Simulation summary

Formula  Symmetry  System  Functional  Remark  Result  lab value
wurtzite InN  P63mc  -1.6% uniaxial strain along [11-20]  vdW-DF2  -  lowest optical phonon at the zone centre (negative if imaginary) 81.95 cm⁻¹  -
Cu₂CdSiS₄  #121  -  r2SCAN  -  electron effective mass 0.21 m_e  -
Ti₂Li  #139  on the lattice of Ti2Ag  r2SCAN  -  lowest optical phonon at the zone centre (negative if imaginary) 236.1 cm⁻¹  -
ZnIn₂Se₄  #111  +2% biaxial strain in the (001) plane, other dimensions held  PET-OMat-S (machine-learned potential)  -  lowest optical phonon at the zone centre (negative if imaginary) 58.96 cm⁻¹  -
Cu2HgIn2SeS4  Cm  -  HSE06  -  volume 23 Å³/atom  -
LuAsO₄  #125  -  MACE-MPA-0 (machine-learned potential)  -  formation energy -2.5 eV/atom  -
Ag₄TiGeS₆  #1  -  HSE06  -  mean distance from Ti to its 4 nearest neighbours 2.286 Å  -
MgYAu₂Hg₂  #164  -  AM05  -  computed band gap 0.0 eV  -
TaPt₂  #63  +0.75% uniaxial strain along [100]  optB88-vdW  -  volume 16 Å³/atom  unstrained TaPt2 (Cmcm): volume 15.90 Å³/atom (diffraction)
NaAgPbSnCl6  R3  -  PBEsol  -  elastic constant C33 26.72 GPa; elastic constant C44 6.87 GPa; highest zone-centre vibration of the computed cell 224.1 cm⁻¹; energy of mixing from Na2PbSnCl6 and Ag2PbSnCl6 in the R3 structure 4.398 meV/atom; Poisson's ratio (Hill average) 0.410; longitudinal speed of sound in a polycrystal 2.810 km/s  -
In₅N₃P₂  #166  -  PET-OMAD-S (machine-learned potential)  without LO-TO splitting  highest zone-center phonon 437 cm-1  -
NaCd2AlS4  I-42m  -  r2SCAN  -  hole mass (harmonic mean over directions) 0.843 m_e  -